Computed values

crystal & space group & theory & result & experiment \\
\hline
strontium silicofluoride & R-3m & r2SCAN, quasi-harmonic to first order & α$_{V}$/3 at 300 K (r2SCAN) 21.6 ppm/°C; average Grüneisen parameter at 300 K (r2SCAN) 1.61 & - \\
Hf$_{3}$Zr$_{3}$IrAl$_{2}$ intermetallic & P-62m & r2SCAN, quasi-harmonic to first order & α$_{V}$/3 at 300 K (r2SCAN) 8.0 ppm/°C; r²SCAN mean coefficient of linear thermal expansion (CLTE) between 300 and 1000 K 8.5 ppm/°C; average Grüneisen parameter at 300 K (r2SCAN) 1.44; thermal pressure coefficient αK_T at 300 K calculated with r²SCAN 2.83 MPa/K & - \\
SrHgPb & P63mc & r2SCAN, quasi-harmonic to first order & α$_{V}$/3 at 300 K (r2SCAN) 25.5 ppm/°C; average Grüneisen parameter at 300 K (r2SCAN) 1.99 & - \\
BaCu$_{2}$Se$_{2}$ (barium copper selenide) & I4/mmm & r2SCAN, quasi-harmonic to first order & α$_{V}$/3 at 300 K (r2SCAN) 26.6 ppm/°C; average Grüneisen parameter at 300 K (r2SCAN) 2.57; thermal pressure coefficient αK_T at 300 K calculated with r²SCAN 4.81 MPa/K & BaCu2Se2 (Pnma): Grüneisen parameter 2.03 (295 K, heat capacity with expansion and bulk modulus from synchrotron XRD) \\
chalcopyrite CaGeN$_{2}$ & - & r2SCAN, quasi-harmonic to first order & α$_{V}$/3 at 300 K (r2SCAN) 8.9 ppm/°C; average Grüneisen parameter at 300 K (r2SCAN) 1.25; thermal pressure coefficient αK_T at 300 K calculated with r²SCAN 2.91 MPa/K; linear thermal expansion coefficient along the a axis at 300 K (r2SCAN) -1.7 ppm/°C; r2SCAN b-axis CTE at 300 K -1.7 ppm/°C; c-axis CTE at 300 K (r2SCAN) 30.1 ppm/°C & - \\
half-Heusler YPdSb & F-43m & r2SCAN, quasi-harmonic to first order & α$_{V}$/3 at 300 K (r2SCAN) 10.8 ppm/°C; r²SCAN mean coefficient of linear thermal expansion (CLTE) between 300 and 1000 K 11.1 ppm/°C; average Grüneisen parameter at 300 K (r2SCAN) 1.82; thermal pressure coefficient αK_T at 300 K calculated with r²SCAN 3.06 MPa/K & - \\
ScHTe & P-6m2 & r2SCAN, quasi-harmonic to first order & α$_{V}$/3 at 300 K (r2SCAN) 14.6 ppm/°C; r²SCAN mean coefficient of linear thermal expansion (CLTE) between 300 and 1000 K 17.0 ppm/°C; average Grüneisen parameter at 300 K (r2SCAN) 1.85 & - \\
RbLaO$_{2}$ (rubidium lanthanum oxide) & R-3m & r2SCAN, quasi-harmonic to first order & α$_{V}$/3 at 300 K (r2SCAN) 13.8 ppm/°C; r²SCAN mean coefficient of linear thermal expansion (CLTE) between 300 and 1000 K 14.5 ppm/°C; average Grüneisen parameter at 300 K (r2SCAN) 1.47 & - \\